First-principles data

crystal, space group, system, theory, remark, calculated band gap [eV], expt.
trigonal LaLuCu2O4, P-3m1, -, DFT-HSE06, -, 3.98, -
monoclinic MgSnP2O8, C2/m, -, B3PW91, -, 5.16, -
monoclinic AlBiO3, C2/m, -2% biaxial strain in the (001) plane, r²SCAN+D3(BJ), -, 2.70, -
orthorhombic YbNiIn2, Cmcm, -1% uniaxial strain along [010], HSE12s, -, 0.00, -
VGe2, I4/mmm, -, r²SCAN+D3(BJ)-ATM, -, 0.00, -
monoclinic C10H16N4O4, P21/c, at 3 GPa, HSE06+D3(BJ), -, 4.72, -
rhombohedral Y2Zn17, R-3m, +2.4% biaxial strain in the (0001) plane, revTPSS, -, 0.00, -
orthorhombic TaRhCoPt, Pmmm, -, PBEsol+DMFT, -, 0.00, -
orthorhombic Al4NP2Sb, Amm2, +1.5% shear strain between [010] and [001], DFT-PBEsol, -, 0.00, -
monoclinic mercurous azide (HgN3), P21/c, -, HSE06+D3, -, 3.45, -
YSiGe, P63/mmc, -, DFT-r2SCAN, -, 0.00, -
rhombohedral LiRhSe2, R-3m, -, DFT (LDA), -, 0.51, -
trigonal Al4NP2As, P3m1, -, DFT-HSE06, -, 0.59, -
monoclinic Y3Sc3AsSe5, Cm, -, DFT-HSE06, -, 0.00, -
TiMo2Si3Ge3, C2, +2.4% uniaxial strain along [010], DFT-HSE06, -, 0.00, -
tetragonal Ti2NbMn3, P4/mmm, "-2.25% uniaxial strain along [001], other dimensions held", DFT-r2SCAN, -, 0.00, -
BaPtAs2, Cmcm, -, BEEF-vdW, -, 0.00, -
tetragonal Fe2CoB2, P4/mbm, -, DFT-r2SCAN, -, 0.00, -
manganese aluminum boride MAB phase, -, -, MVS, -, 0.00, "band gap 0 eV (metallic, no gap)"
WMo3SSe7, Pm, -, GFN1-xTB (tight binding), doubtful: it relaxed to a cell whose proportions differ from the given one's by over 8%, 1.20, -
tetragonal NbAlN, P4/nmm, -, DFT-HSE06, -, 0.00, -
orthorhombic K2TlPO4, Imm2, +0.75% biaxial strain in the (001) plane, DD-RSH-CAM, -, 6.78, -
trigonal CdZn2SeTe2, P3m1, +0.75% uniaxial strain along [11-20], WC, -, 0.23, -
tetragonal CoAlSn, I4mm, -, DFT-r2SCAN, -, 0.00, -
Ca2Ir4ZnGe3, P-4m2, -, optB88-vdW, -, 0.00, -
cubic Sn3Ge5, P-43m, -, DFT-r2SCAN, -, 0.00, -
orthorhombic Sc3CoAg2, Cmmm, +2.4% biaxial strain in the (001) plane, DFT-PBEsol, -, 0.00, -
rhombohedral Ta2W3Ti2, R-3m, on the lattice of Ta2W3Mo2, PBEsol+DMFT, -, 0.00, -
orthorhombic Au3Ag2Zn, Cmmm, -1.5% uniaxial strain along [100], DFT-PBEsol, -, 0.00, -
monoclinic RbSc5Te8, C2/m, -, r²SCAN0, -, 2.00, -
trigonal Cd2Hg6S5Te3, P3m1, -, DFT-PBEsol, -, 0.00, -
Ga4Al3N3As4, Imm2, -, GW (G₀W₀@r²SCAN), -, 0.78, -